Calculated properties

Formula	Space group	System	experimental value	Method	Result
wurtzite gallium phosphide	#186	-	GaP (F-43m): Poisson's ratio = 0.31 (single crystal), Knoop hardness = 950 kgf/mm², or 9.32 GPa (25 g load, orientation-dependent), longitudinal speed of sound = 6.33 km/s	WC	C13 40.70 GPa; C33 185.6 GPa; C44 40.39 GPa; Poisson's ratio (Voigt–Reuss–Hill average) 0.260; H_V (empirical estimate) 7.493 GPa; polycrystalline longitudinal elastic wave velocity v_l 6.142 km s⁻¹
monoclinic Cd6S3Se2Te	#8	-1% uniaxial strain along [001]	-	HSE06@PBE	computed smallest direct gap 1.320 eV
monoclinic ordered Sn1.5Ge0.5SiN4	#6	-	-	MACE-MPA-0 (machine-learned potential)	lowest zone-centre optic mode frequency (negative when imaginary) -69.81 cm-1
orthorhombic GeSi2N4	#74	-	-	DFT (r2SCAN)	effective mass of electrons 0.32 m_e
rhombohedral TaBiTe4	#166	-	-	DFT-PBEsol	formation energy -0.11 eV atom⁻¹
Ag2PdH4	I4/mmm	on the lattice of K2PdH4	-	DFT (r2SCAN)	average nearest-neighbor distance 1.998 Å; average Ag-site bond length (8 nearest neighbors) 2.831 Å
TbNi5Sb	R-3m	-	-	DFT-PBE	cell volume per atom 14.3 Å³/atom
B2 CdSc	#221	-	-	SevenNet-0 (machine-learned potential)	polycrystalline longitudinal elastic wave velocity v_l 3.711 km s⁻¹; S-wave velocity of the polycrystalline material 1.478 km s⁻¹; Debye temperature derived from elastic moduli 177.2 K
monoclinic ordered Ta1.5Nb1.5CN2	#8	+2% biaxial strain in the (001) plane	-	DFT-PBEsol	N(E) within ~0.4 eV of E_F 0.339 states/eV per atom; energy difference ΔE with respect to the unstrained lattice 15.91 meV atom⁻¹; direction-averaged in-plane stress σ_ip (positive for tension) 11.73 GPa
orthorhombic PtSi	Pnma	-	volume = 14.95 Å³/atom (diffraction)	DFT-PBEsol	cell volume per atom 14.9 Å³/atom
face-centered cubic copper	-	-	C44 = 75.7 GPa (single crystal, 298 K)	DFT-PBE	C44 78.46 GPa
BaPbSn2F8	-	sheet	-	DFT-PBE	EA 1.67 eV
rhombohedral NiCoC2O6	#148	-1.6% biaxial strain in the (10-10) plane	-	PET-OMat-S (machine-learned potential)	energy difference ΔE with respect to the unstrained lattice 3.645 meV atom⁻¹; direction-averaged in-plane stress σ_ip (positive for tension) -3.858 GPa
HfGe	Fm-3m	-	-	DFT-PBEsol	bulk modulus B 126 GPa
trigonal ordered InP0.5As0.5	#156	-	-	PBE+D3	cell volume per atom 27.2 Å³/atom
trigonal ordered Hg0.5Zn0.5Se	#156	-	-	DFT-PBEsol	cell volume per atom 25.6 Å³/atom